1. Bi₅Ir₂O₁₂ [C2/m]: DFT (r2SCAN) unit cell dimension a 12.69 Å, lattice parameter b 6.160 Å, c-axis length 7.364 Å, density 9.767 g/cm^3, average nearest-neighbor distance 2.172 Å, conventional-cell β 106.7 deg
2. Ag2Ta2Se5S [Cm], +1% uniaxial strain along [010]: DFT (r2SCAN) unit cell dimension a 14.68 Å, lattice parameter b 3.551 Å, c-axis length 8.101 Å, density 7.900 g/cm^3, average nearest-neighbor distance 2.588 Å, shortest S–neighbor distance in the first coordination shell 2.548 Å
3. ZnPd₂Ni₄Mo [P4̄m2]: DFT (r2SCAN) unit cell dimension a 3.669 Å, c-axis length 7.414 Å, density 10.13 g/cm^3, average nearest-neighbor distance 2.578 Å
4. Mg₃Be₂Se₂Te₃ [R3m], -2% isotropic strain within the (0001) plane: hybrid DFT (HSE06) unit cell dimension a 4.077 Å, c-axis length 53.02 Å, density 4.122 g/cm^3, average nearest-neighbor distance 2.490 Å, shortest Te–neighbor distance in the first coordination shell 2.415 Å, longest center-to-vertex distance in the Te coordination polyhedron 2.785 Å
5. Ti4SnSiC2 [P-6m2], -1% uniaxial strain along [11-20]: DFT (r2SCAN) unit cell dimension a 3.108 Å, c-axis length 13.27 Å, density 5.452 g/cm^3, average nearest-neighbor distance 2.291 Å, shortest Sn–neighbor distance in the first coordination shell 2.946 Å, longest center-to-vertex distance in the Sn coordination polyhedron 3.108 Å
6. C₁₀H₆O₆ [C2/c], at a pressure of 6 GPa: HSE06+D3 unit cell dimension a 12.09 Å, density 2.057 g/cm^3, average nearest-neighbor distance 1.169 Å, shortest H–neighbor distance in the first coordination shell 1.019 Å, longest center-to-vertex distance in the H coordination polyhedron 1.072 Å, volumetric change -19.55 %; vs experiment: C10H6O6 (C2/c): a = 13.226, b = 6.747, c = 10.358 Å (296 K, X-ray diffraction, on the paper's own axes)
7. Nb2TaMo6 [C2/m], -3% uniaxial strain along [100]: DFT (r2SCAN) unit cell dimension a 12.77 Å, lattice parameter b 4.546 Å, c-axis length 5.362 Å, density 10.73 g/cm^3, average nearest-neighbor distance 2.673 Å, shortest Mo–neighbor distance in the first coordination shell 2.668 Å
8. α-Sr2VO4 [I4/mmm], +1.5% biaxial strain in the (001) plane: DFT (r2SCAN) unit cell dimension a 3.855 Å, c-axis length 12.57 Å, density 5.156 g/cm^3, average nearest-neighbor distance 2.101 Å, shortest Sr–neighbor distance in the first coordination shell 2.485 Å, longest center-to-vertex distance in the Sr coordination polyhedron 2.730 Å; vs experiment: unstrained Sr2VO4 (I4/mmm): a = 3.839, c = 12.548 Å (powder, 305 K, synchrotron XRD)
9. Zr₈C₄O [P4̄m2], +1.5% isotropic strain within the (001) plane: DFT (r2SCAN) unit cell dimension a 4.706 Å, c-axis length 9.491 Å, density 6.272 g/cm^3, average nearest-neighbor distance 2.268 Å, shortest C–neighbor distance in the first coordination shell 2.192 Å, longest center-to-vertex distance in the C coordination polyhedron 2.357 Å
10. Sn₂Mn₂Lu [I4/mmm]: DFT (PBEsol) (remark: not the ground state) unit cell dimension a 4.013 Å, c-axis length 11.99 Å, density 8.982 g/cm^3, average nearest-neighbor distance 2.685 Å
11. Ir₇Nb₅ [Pmm2], +2.4% isotropic strain within the (001) plane: DFT (r2SCAN) unit cell dimension a 2.894 Å, lattice parameter b 14.04 Å, c-axis length 4.737 Å, density 15.62 g/cm^3, average nearest-neighbor distance 2.732 Å, shortest Ir–neighbor distance in the first coordination shell 2.697 Å
12. BiCsSSe [R3m], +1.6% isotropic strain within the (0001) plane: hybrid DFT (HSE06) unit cell dimension a 4.326 Å, c-axis length 24.39 Å, density 5.708 g/cm^3, average nearest-neighbor distance 3.063 Å, shortest Cs–neighbor distance in the first coordination shell 3.488 Å, longest center-to-vertex distance in the Cs coordination polyhedron 3.622 Å
13. Co₆PdPt₅ [Immm], +2.4% isotropic strain within the (001) plane: DFT (PBEsol) unit cell dimension a 3.842 Å, lattice parameter b 7.509 Å, c-axis length 10.96 Å, density 15.07 g/cm^3, average nearest-neighbor distance 2.615 Å, shortest Pd–neighbor distance in the first coordination shell 2.624 Å
14. CuRuW [I4mm], -1% isotropic strain within the (110) plane: DFT (r2SCAN) unit cell dimension a 3.130 Å, c-axis length 8.314 Å, density 14.21 g/cm^3, average nearest-neighbor distance 2.593 Å, shortest W–neighbor distance in the first coordination shell 2.594 Å, longest center-to-vertex distance in the W coordination polyhedron 3.130 Å
15. Bi₂Se₂Te [R3m], +3% isotropic strain within the (0001) plane: HSE06+D3 unit cell dimension a 4.336 Å, c-axis length 29.03 Å, density 7.415 g/cm^3, average nearest-neighbor distance 2.987 Å, shortest Se–neighbor distance in the first coordination shell 2.891 Å, longest center-to-vertex distance in the Se coordination polyhedron 3.121 Å; vs experiment: unstrained Bi2Se2Te (tetradymite structure, R-3m): density = 7.94 g/cm³ (from X-ray cell)
16. Cr₂Lu₂C₃ [C2/m]: DFT (r2SCAN) unit cell dimension a 10.44 Å, lattice parameter b 3.270 Å, c-axis length 5.436 Å, density 9.147 g/cm^3, average nearest-neighbor distance 2.047 Å, conventional-cell β 106.5 deg